First-principles data

GaAl3P3As [P3m1], (11-20) surface plane, 3.9 Å slab | HSE06 hybrid DFT | calculated Eg (direct): 3.011 eV
Zr2N2O [C2/m], neutral Zr vacancy (5-fold site), 30 atoms per supercell, pure elements as reference | MACE-MPA-0 (machine-learned potential) | formation enthalpy: 9.08 eV
bismuth(III) selenide [P21/m], (100) surface plane, 14.4 Å slab | optB86b-vdW | valence band maximum below the vacuum level: 5.74 eV
zirconium titanium cobalt phosphide (ZrTi2Co6P6) [Fmmm] | optPBE-vdW | density of states within about 0.4 eV of the Fermi energy: 0.660 states/eV per atom | spin polarization P close to the Fermi level: 1.48 % | maximum local spin moment: 0.467 μ_B
strontium palladium germanide (Sr3Pd2Ge4) [C2/m], (001) surface plane, 17.5 Å slab | r2SCAN meta-GGA | work function Φ: 3.42 eV
iron silicide (Fe5Si3) [Im-3m], Mn-on-Fe substitution (next to 8 Fe), 10% Mn doping | DFT (PBEsol) | density of states within about 0.4 eV of the Fermi energy: 0.572 states/eV per atom | spin polarization P close to the Fermi level: 33.41 % | cell spin magnetic moment: 6.869 μ_B | maximum local spin moment: 2.555 μ_B
BiSO [I4/mmm] | HSE06 hybrid DFT | calculated Eg (direct): 1.715 eV | hole eff. mass (directional harmonic avg.): 0.339 m0
Ti4BN2 [Cmcm], Se-on-B substitution, 1 out of 6 | OFR2 | density of states within about 0.4 eV of the Fermi energy: 0.439 states/eV per atom
Mn-Ir compound MnIr3 [Pm-3m], neutral Mn on the Ir site, supercell size: 32 atoms | DFT (PBEsol) (remark: doubtful) | density of states within about 0.4 eV of the Fermi energy: 0.929 states/eV per atom | spin polarization P close to the Fermi level: 35.51 % | cell spin magnetic moment: 14.27 μ_B | maximum local spin moment: 2.500 μ_B
cesium indium chloride (Cs2InCl5) [P4/mmm], Br-on-Cl substitution (6-fold site), 1 out of 20 | DFT (PBEsol) | calculated largest spacing between adjacent energy levels near the Fermi level: 2.857 eV | calculated ε(lowest unoccupied) − ε(highest occupied): 2.857 eV
RuAsO4 [I41md], neutral As vacancy, 24 atoms per supercell, pure elements as reference | WC | formation enthalpy: 2.84 eV
Nb-Ir compound Nb3Ir [Pm-3n], Re-on-Ir substitution, 1 out of 8 | TM | density of states within about 0.4 eV of the Fermi energy: 0.724 states/eV per atom
Pd-Tl compound PdTl2 [I4/mcm], Pt-on-Pd substitution, 1 out of 8 | DFT (PBEsol) | density of states within about 0.4 eV of the Fermi energy: 0.420 states/eV per atom
BPSe4 [I-4], (100) surface plane, 8.4 Å slab | r2SCAN+rVV10 | EA: 5.35 eV
molybdenum vanadium rhenium sulfide (Mo2VReS8) [Cm], Sb-on-S substitution (site 6 of 8), 1 out of 16 | TASK | density of states within about 0.4 eV of the Fermi energy: 0.247 states/eV per atom
Zr4S5SeTe2 [Pm], two-dimensional structure, 2L | HSE06+D3(BJ) | calculated Eg (direct): 0.594 eV
silver tin antimonide (Ag6SnSb) [P4/mmm], neutral Sn vacancy, 32 atoms per supercell, pure elements as reference | WC (remark: doubtful: it includes the strain energy of another functional's geometry) | formation enthalpy: 1.56 eV
magnesium yttrium tin nitride (Mg2YSnN) [P4/mmm], neutral Y vacancy, supercell size: 30 atoms | AM05 | density of states within about 0.4 eV of the Fermi energy: 0.306 states/eV per atom
Pt6Al7InSi [P1] | MACE-MPA-0 (machine-learned potential) | cell volume per atom: 16.5 Å^3/atom
Nb-Ru compound Nb6Ru7 [R-3m] | SevenNet-l3i5 (machine-learned potential) | formation energy per atom: -0.15 eV/atom
copper niobium oxide (Cu3Nb2O8) [P-1] | r2SCAN meta-GGA (remark: not the ground state) | cell length a: 5.184 angstrom | b-axis lattice constant: 5.468 angstrom | lattice constant c: 6.038 angstrom | density: 5.592 g/cm3 | average nearest-neighbor distance ⟨dNN⟩: 1.902 angstrom | shortest interatomic distance: 1.853 angstrom; vs experiment: a = 5.183, b = 5.483, c = 6.012 Å (300 K, synchrotron powder XRD, on the paper's own axes)
brookite titania [Pbca], (010) surface plane, 13.8 Å slab | r2SCAN meta-GGA | γ_surf: 1.17 J m⁻²; vs experiment: TiO2 (brookite, Pbca): mean surface energy 1 J/m² (calorimetry)
gallium aluminum arsenide (Ga4AlAs5) [I-4], (100) surface plane, 9.0 Å slab | DFT (PBEsol) | γ_surf: 0.97 J m⁻²
Mg-V-Ru-Co compound MgVRuCo [F-43m], neutral Ru vacancy, 32 atoms per supercell, pure elements as reference | HSE06 hybrid DFT (remark: doubtful: it includes the strain energy of another functional's geometry) | formation enthalpy: 3.00 eV